{"compound": "alpha-germanium(II) telluride", "system": "uniaxially strained by +2.4% along [0001]", "method": "RPBE", "lowest zone-center optical phonon frequency (negative if imaginary) [cm^-1]": 110.9}
{"compound": "disodium telluride (Na2Te)", "space_group": "Fm-3m, No. 225", "method": "GGA-PBE", "lowest zone-center optical phonon frequency (negative if imaginary) [cm^-1]": 133.1, "average electronic part of the relative permittivity": 4.309, "long-wavelength index of refraction (isotropic average)": 2.076, "extraordinary minus ordinary refractive index": 0.000}
{"compound": "Rb5AgTe3", "space_group": "P-62m", "method": "GGA-PBEsol", "lowest zone-center optical phonon frequency (negative if imaginary) [cm^-1]": 13.05}
{"compound": "KCrH3", "space_group": "Pm-3m", "method": "LDA", "lowest zone-center optical phonon frequency (negative if imaginary) [cm^-1]": 191.0}
{"compound": "SrAgPO4", "space_group": "Cmcm, No. 63", "method": "MACE-MPA-0+D3(BJ) (machine-learned potential)", "lowest zone-center optical phonon frequency (negative if imaginary) [cm^-1]": 36.28}
{"compound": "geikielite (MgTiO3)", "space_group": "R-3", "system": "at 5 GPa", "method": "GGA-PBEsol", "lowest zone-center optical phonon frequency (negative if imaginary) [cm^-1]": 230.7}
{"compound": "VMoN2", "space_group": "P-6m2, No. 187", "system": "at the lattice parameters of TiMoN2", "method": "GGA-PBEsol", "lowest zone-center optical phonon frequency (negative if imaginary) [cm^-1]": 216.5}
{"compound": "CdMn5S6", "space_group": "C2/m", "method": "MACE-MPA-0 (machine-learned potential)", "remark": "not the ground state", "lowest zone-center optical phonon frequency (negative if imaginary) [cm^-1]": 50.97}
{"compound": "In2PAs", "space_group": "P-4m2", "system": "+4.5% shear strain between [001] and [100]", "method": "r²SCAN", "lowest zone-center optical phonon frequency (negative if imaginary) [cm^-1]": 60.86}
{"compound": "Sn2GeSi5", "space_group": "Cmm2", "method": "PET-OMAD-S (machine-learned potential)", "lowest zone-center optical phonon frequency (negative if imaginary) [cm^-1]": 54.74}
{"compound": "Fe2Pt3Ni3", "space_group": "Cmmm, No. 65", "method": "MACE-MPA-0 (machine-learned potential)", "lowest zone-center optical phonon frequency (negative if imaginary) [cm^-1]": 88.46}
{"compound": "Mg4S3Te", "space_group": "P3m1, No. 156", "method": "MACE-MPA-0 (machine-learned potential)", "lowest zone-center optical phonon frequency (negative if imaginary) [cm^-1]": 38.93}
{"compound": "Ni3Cu4Al5", "space_group": "Cmm2", "method": "EAM (force field)", "lowest zone-center optical phonon frequency (negative if imaginary) [cm^-1]": -40.55}
{"compound": "B2AlP2As", "space_group": "P3m1, No. 156", "system": "uniaxially strained by +2.4% along [0001]", "method": "PET-MAD-S 1.6 (machine-learned potential)", "lowest zone-center optical phonon frequency (negative if imaginary) [cm^-1]": 113.2}
{"compound": "HfSSe", "space_group": "P3m1", "system": "-0.5% biaxial strain in the (0001) plane", "method": "MACE-MPA-0+D3(BJ) (machine-learned potential)", "lowest zone-center optical phonon frequency (negative if imaginary) [cm^-1]": 128.9}
{"compound": "rutile niobium(IV) oxide", "method": "PET-OMat-S (machine-learned potential)", "lowest zone-center optical phonon frequency (negative if imaginary) [cm^-1]": 100.0}
{"compound": "NbWTi2O8", "space_group": "Cm", "method": "PET-OMat-S (machine-learned potential)", "remark": "doubtful: it relaxed to a cell whose proportions differ from the given one's by over 8%", "lowest zone-center optical phonon frequency (negative if imaginary) [cm^-1]": 82.66}
{"compound": "L10 NiFe", "space_group": "P4/mmm", "system": "+1.5% uniaxial strain along [001], other dimensions held", "method": "EAM (force field)", "lowest zone-center optical phonon frequency (negative if imaginary) [cm^-1]": 338.0}
{"compound": "Zr2Fe", "space_group": "I4/mcm, No. 140", "system": "+1.5% axial strain along [100] at fixed cross-section", "method": "GGA-PBEsol", "lowest zone-center optical phonon frequency (negative if imaginary) [cm^-1]": 68.03}
{"compound": "CaCuSe2", "space_group": "P4/mmm, No. 123", "method": "SevenNet-0 (machine-learned potential)", "lowest zone-center optical phonon frequency (negative if imaginary) [cm^-1]": 29.14}
{"compound": "FeCoNi", "space_group": "Imm2, No. 44", "method": "EAM (force field)", "lowest zone-center optical phonon frequency (negative if imaginary) [cm^-1]": 154.8}
{"compound": "Ru3Co2NiAl6", "space_group": "Cmmm, No. 65", "method": "PET-OMat-S (machine-learned potential)", "lowest zone-center optical phonon frequency (negative if imaginary) [cm^-1]": 110.2}
{"compound": "2H-stannic sulfide", "system": "+1.6% (0001) biaxial strain, out-of-plane dimension fixed", "method": "PBE+D3(BJ)", "lowest zone-center optical phonon frequency (negative if imaginary) [cm^-1]": 193.5, "average electronic part of the relative permittivity": 8.092, "long-wavelength index of refraction (isotropic average)": 2.845, "experiment": "unstrained SnS2 (P-3m1): electronic permittivity 7.6 (in the basal plane, infrared reflectivity), refractive index 2.85 (in the basal plane)"}
{"compound": "cubic SrTiO3", "space_group": "Pm-3m", "system": "+4.5% biaxial strain in the (001) plane", "method": "GGA-PBE", "lowest zone-center optical phonon frequency (negative if imaginary) [cm^-1]": -305.7, "average electronic part of the relative permittivity": 6.434, "experiment": "unstrained SrTiO3 (cubic perovskite, Pm-3m): electronic permittivity 5.1 (single crystal, ellipsometry)"}
{"compound": "TaNbCN", "space_group": "P3m1, No. 156", "system": "(10-10) biaxial strain, ε = -2.4%", "method": "PET-MAD-S 1.6 (machine-learned potential)", "lowest zone-center optical phonon frequency (negative if imaginary) [cm^-1]": 108.2}
{"compound": "MgSrO4", "space_group": "I422, No. 97", "method": "GGA-PBEsol", "lowest zone-center optical phonon frequency (negative if imaginary) [cm^-1]": -125.6}
{"compound": "GaS", "system": "sheet, +1.5% biaxial strain in its plane", "method": "GGA-PBEsol", "remark": "doubtful", "lowest zone-center optical phonon frequency (negative if imaginary) [cm^-1]": 81.37}
{"compound": "diarsenic trioxide (As2O3)", "system": "two-dimensional structure", "method": "GGA-PBEsol", "lowest zone-center optical phonon frequency (negative if imaginary) [cm^-1]": 56.20}
{"compound": "CaZnO2", "space_group": "I4_1/amd, No. 141", "method": "rigid-ion Morse (force field)", "lowest zone-center optical phonon frequency (negative if imaginary) [cm^-1]": -151.3}
{"compound": "Ga7P6As", "space_group": "Cm", "method": "GGA-PBEsol", "lowest zone-center optical phonon frequency (negative if imaginary) [cm^-1]": 70.40}
{"compound": "PbZnS2", "space_group": "R-3m, No. 166", "method": "LDA", "lowest zone-center optical phonon frequency (negative if imaginary) [cm^-1]": 20.19}
{"compound": "SnGeSe4", "system": "two-dimensional structure, in-plane strain: -2.4%, biaxial", "method": "PET-OMAD-S (machine-learned potential)", "lowest zone-center optical phonon frequency (negative if imaginary) [cm^-1]": 63.10}